Calculated properties

Compound & Symmetry & System & expt. & Functional & Remark & Result \\
\hline
BaAg$_{2}$SnS$_{4}$ & I222 & - & volume = 24.78 Å³/atom (diffraction) & HSE06 & - & cell volume per atom 25.8 A^3/atom \\
TmAu2 & I4/mmm & - & - & PBEsol & - & formation energy per atom -0.91 eV per atom \\
CoCO$_{3}$ (cobalt(II) carbonate) & R-3c & - & - & B3LYP & - & C$_{33}$ 151 GPa; C$_{44}$ 47.0 GPa; C$_{66}$ 69.2 GPa \\
zinc-blende AlP & F-43m & - & zone-centre TO phonon = 54.5 meV, or 440 cm⁻¹ (zincblende) & vdW-DF2 & without LO-TO splitting & maximum zone-center phonon frequency (no LO-TO splitting) 414 cm^-1 \\
Heusler Co$_{2}$FeSi & - & - & saturation moment per atom = 1.45 μB (polycrystal, 4.2 K, SQUID magnetometry) & r2SCAN+rVV10 & - & net spin moment 1.50 μ_B/atom \\
rock-salt BaSe & Fm-3m & - & - & r2SCAN+rVV10 & - & C$_{33}$ 95.4 GPa; C$_{44}$ 16.0 GPa; C$_{66}$ 16.0 GPa \\
carobbiite (potassium fluoride) & - & - & band gap = 10.9 eV (rocksalt, 80 K, direct, Γ15(3/2)-Γ1 interband threshold, optical absorption) & r2SCANh & - & theoretical bandgap 7.93 eV \\
LiAl(PO4)(OH) & P-1 & - & - & r2SCANh & - & theoretical bandgap 7.77 eV \\
NaInSe2 & R-3m & - & a = 3.972, c = 20.89 Å (CsCl2I type) & HSEsol & - & a 3.953 angstrom; c lattice constant 20.778 angstrom \\
caesium silver indium chloride double perovskite & Fm-3m & on the r2SCAN+rVV10 structure & - & B3LYP & - & theoretical minimum direct energy gap 2.59 eV \\
alpha-disodium tetraborate & P-1 & - & formation enthalpy = -3291 kJ/mol (triclinic, 298 K) & PBE+D3 & - & formation energy per atom -2.38 eV per atom \\
Ag$_{8}$SnSe$_{6}$ & Pmn2$_{1}$ & - & volume = 22.80 Å³/atom (diffraction) & AM05 & it relaxed far from the starting structure & cell volume per atom 22.5 A^3/atom \\
calcite-type zinc(II) carbonate & - & - & a = 4.653, c = 15.025 Å (calcite type (smithsonite), 299 K, X-ray diffraction) & SCAN & - & a 4.640 angstrom; c lattice constant 14.903 angstrom \\
Heusler Rh2CuSn & Fm-3m & - & a = 6.146 Å (L21 Heusler, powder, 298 K) & LDA & - & a 6.075 angstrom \\
B1 rubidium fluoride & - & - & bulk modulus = 28.02 GPa (rock salt, single crystal, 300 K, adiabatic, ultrasonic pulse) & PBE & - & incompressibility 25 GPa \\
gahnite (zinc aluminate) & - & - & bulk modulus = 201.7 GPa (gahnite, powder, isothermal, third-order Birch-Murnaghan, unusually high K' = 7.62) & r2SCAN & - & incompressibility 213 GPa \\
zircon-type yttrium vanadate & - & - & a = 7.107, c = 6.303 Å (295 K, powder XRD) & BLYP & - & a 7.250 angstrom; c lattice constant 6.377 angstrom \\
Magnéli phase V$_{5}$O$_{9}$ & - & - & band gap = 0.2 eV & rVV10 & - & theoretical bandgap 0.00 eV \\
NaOsO$_{3}$ & Pnma & - & - & HSE06+D3 & in its own antiferromagnetic order & net spin moment 0.00 μ_B/atom \\
orthorhombic YFO & Pnma & - & - & revPBE+D3 & - & highest Γ-point phonon frequency including LO-TO splitting 563 cm^-1 \\
SrSn$_{2}$Se$_{4}$ & Fdd2 & - & - & B3LYP & it relaxed far from the starting structure & theoretical minimum direct energy gap 2.67 eV \\
Tm$_{2}$S$_{3}$ (thulium sesquisulfide) & Ia-3 & - & - & r2SCAN0 & 4f levels left out & theoretical minimum direct energy gap 4.12 eV \\
CsCl-type caesium bromide & - & - & - & HSE06+D3 & - & cell volume per atom 37.9 A^3/atom \\
orthorhombic barium dibromide & - & - & volume = 33.90 Å³/atom (diffraction) & PBE0 & - & cell volume per atom 34.9 A^3/atom \\